Simulation summary

Task: estimate the rev-vdW-DF2 result for a sheet of BN in P-6m2 (1 layer) (remark: doubtful: differences from other cells or methods may come from unequal k-meshes, smearings or other settings).
Answer: computed band gap 4.29 eV
In experiments on BN (P-6m2), the optical gap is 5.83 eV (film, 1 layer, UV-vis absorption).